First-principles data

With r²SCAN, we obtain for TaRuRhCu (space group P4mm) a volume per atom of 14 Å³/atom. Experimentally, Si2N2O (Cmc21) has a volume of 11.76 Å³/atom (diffraction). Calculations on Si2N2O (space group Cmc21) with PET-MAD-S 1.6 (machine-learned potential) yield a volume per atom of 12 Å³/atom. Measurements on SiC (F-43m) find a volume of 10.35 Å³/atom (diffraction). Calculations on 3C-SiC with SCAN yield a volume per atom of 10 Å³/atom. Calculations on O3-NaCoO2 ((0001) plane strained biaxially by -0.5%) with r²SCAN yield a volume per atom of 9 Å³/atom. With PBEsol, we obtain for K4BrF3 (space group Pm-3m) a volume per atom of 24 Å³/atom. In experiments on unstrained SnCu (P63/mmc), the volume is 19.33 Å³/atom (diffraction). With PBEsol, we obtain for NiAs-type SnCu (uniaxially strained by +1% along [0001]) a volume per atom of 18 Å³/atom. As measured, SrBr2 (P4/n) has a volume of 32.08 Å³/atom (diffraction). With PBEsol, we obtain for fluorite-type SrBr2 a volume per atom of 33 Å³/atom. Calculations on GaAlN2 (space group P4/mmm) (-1% uniaxial strain along [001]) with LDA yield a volume per atom of 9 Å³/atom. With PBEsol, we obtain for MgZn2O3 (space group I-4m2) (uniaxially strained by +1.5% along [001]) a volume per atom of 12 Å³/atom. With r²SCAN, we obtain for Ti3AlC (space group Pm-3m) a volume per atom of 14 Å³/atom. Measurements on BaO2 (I4/mmm) find a volume of 16.52 Å³/atom (diffraction). With PET-OMat-S+D3(BJ) (machine-learned potential), we obtain for tetragonal BaO2 (space group I4/mmm) a volume per atom of 17 Å³/atom. Calculations on Ag2In (space group R-3m) with revPBE yield a volume per atom of 21 Å³/atom. With PET-OMAD-S (machine-learned potential), we obtain for CsKH2 (space group P4/mmm) a volume per atom of 27 Å³/atom. In the lab, Al4C3 (R-3m) shows a volume of 11.42 Å³/atom (diffraction). Calculations on rhombohedral Al4C3 (space group R-3m) with LDA yield a volume per atom of 11 Å³/atom. When unstrained ZnO (P63mc) is measured, the volume is 11.90 Å³/atom (293 K, diffraction). With PBE, we obtain for B4 ZnO ((0001) plane strained biaxially by -1%) a volume per atom of 12 Å³/atom. Measurements on RuAl (Pm-3m) at ambient pressure find a volume of 13.39 Å³/atom (diffraction). With WC, we obtain for B2 RuAl (at p = 5 GPa) a volume per atom of 13 Å³/atom.